Simulation summary

| Crystal | Space group | Case | Method | Remark | Result | lab value |
|---|---|---|---|---|---|---|
| ordered PbS0.4Se0.6 | R-3m, no. 166 | - | HSE06 hybrid DFT | - | average volume per atom 28.2 Å³ per atom | - |
| Mn-Pt compound Mn5Pt | Cmmm, no. 65 | - | rVV10 | - | DOS within ~0.2 eV of E_F 1.502 states/eV per atom; degree of spin polarisation around E_F 9.96 %; maximum site-projected spin moment 0.652 Bohr magnetons | - |
| Al2 La1 Si1 Sn1 | P3m1, no. 156 | - | N12 | - | calculated bandgap 0.00 eV | - |
| ZnHfSb | P4/nmm | - | DFT (PBEsol) | - | DOS within ~0.2 eV of E_F 0.374 states/eV per atom; Hill-averaged shear modulus G_H 47.61 GPa; E_Hill 121.4 GPa; elastic stiffness constant C11 121.4 GPa; elastic stiffness constant C12 65.08 GPa; elastic stiffness constant C13 64.32 GPa | - |
| ruthenium sulfide (RuS2) | P42/mnm, no. 136 | - | HSE12s | - | DOS within ~0.2 eV of E_F 0.296 states/eV per atom | - |
| Al5 As6 In2 Sb1 | R3m, no. 160 | - | DFT (PBEsol) | - | softest optical mode frequency at q = 0 (negative if unstable) 25.66 cm⁻¹ | - |
| neodymium lead nitride (Nd3PbN) | Pm-3m, no. 221 | - | HISS | doubtful: the cells may be in different spin or electronic states, so their differences needn't come from the stated change | average volume per atom 27.4 Å³ per atom | - |
| cubic BaTiO3 | Pm-3m, no. 221 | - | DFT (PBEsol) | - | highest zone-center phonon frequency of the computed cell 745.6 cm⁻¹ | - |
| Cd1 O6 Se1 Sn1 | P312, no. 149 | - | DFT (PBEsol) | - | softest optical mode frequency at q = 0 (negative if unstable) 100.6 cm⁻¹ | - |
| lithium lanthanum aluminum oxide (Li2LaAlO4) | I-42m, no. 121 | - | HSE06 hybrid DFT | - | calculated bandgap 6.64 eV | - |
| Cu1 P1 S1 | Pnma, no. 62 | - | r2SCAN meta-GGA | - | E_form -0.31 eV atom⁻¹ | - |
| TiVW6 | P4/mmm | - | DFT (PBEsol) | without LO-TO splitting | highest-frequency Γ mode without LO–TO splitting 314 cm⁻¹ | - |
| MoPt2Ni | P4/mmm | - | DFT-LDA | - | calculated bandgap 0.00 eV | - |
| Rb3KI4 | Cmmm | -3% biaxial strain in the (001) plane, other dimensions held | SCAN+rVV10 | - | strain energy 8.921 meV per atom; mean in-plane normal stress in the tension-positive convention -1.070 GPa | - |
| S3 Se3 Sn2 Zr1 | P3m1, no. 156 | +1.5% uniaxial strain along [11-20] | r²SCAN+D3(BJ) | - | strain energy 1.898 meV per atom; σ_uniaxial (tensile > 0) 1.640 GPa | - |
| CaPdAl | P4/nmm | - | HSE06 hybrid DFT | - | DOS within ~0.2 eV of E_F 0.484 states/eV per atom | - |
| LiScRhSb | F-43m | - | PET-MAD-S 1.6 (machine-learned potential) | - | softest optical mode frequency at q = 0 (negative if unstable) 132.7 cm⁻¹ | - |
| cadmium mercury telluride (CdHg6Te7) | R3m, no. 160 | - | BEEF-vdW | - | softest optical mode frequency at q = 0 (negative if unstable) 11.85 cm⁻¹ | - |
| Li3Tl | Fm-3m | at 3 GPa | DFT-LDA | - | average volume per atom 15.4 Å³ per atom | Li3Tl (Fm-3m) at ambient pressure: volume = 18.55 Å³/atom (diffraction) |
| ordered Sn0.125Si0.875 | P3m1, no. 156 | +2.4% biaxial strain in the (0001) plane | PET-MAD-S 1.6 (machine-learned potential) | - | strain energy 13.60 meV per atom; mean in-plane normal stress in the tension-positive convention 4.024 GPa | - |
| Al1 Ga3 N3 P1 | Pm, no. 6 | - | MACE-MPA-0 (machine-learned potential) | - | Hill-averaged shear modulus G_H 59.65 GPa; E_Hill 150.7 GPa; highest zone-center phonon frequency of the computed cell 515.3 cm⁻¹; mixing energy relative to Ga3AlP4 and Ga3AlN4 in the Pm structure 192.9 meV per atom; isotropic Poisson ratio (VRH) 0.264; H_V (empirical estimate) 9.007 GPa | - |
| ordered Sc0.5Al0.5N | Pmmn, no. 59 | - | r2SCAN meta-GGA | - | longest center-to-vertex distance in the N coordination polyhedron 2.241 Å | - |
| 1T-PdSe2 | P-3m1 | at 20 GPa | HSE06 hybrid DFT | - | softest optical mode frequency at q = 0 (negative if unstable) 113.6 cm⁻¹ | - |
| ordered Ga0.75Al0.25Sb | P-43m, no. 215 | - | SevenNet-0+D3(BJ) (machine-learned potential) | - | average volume per atom 28.9 Å³ per atom | - |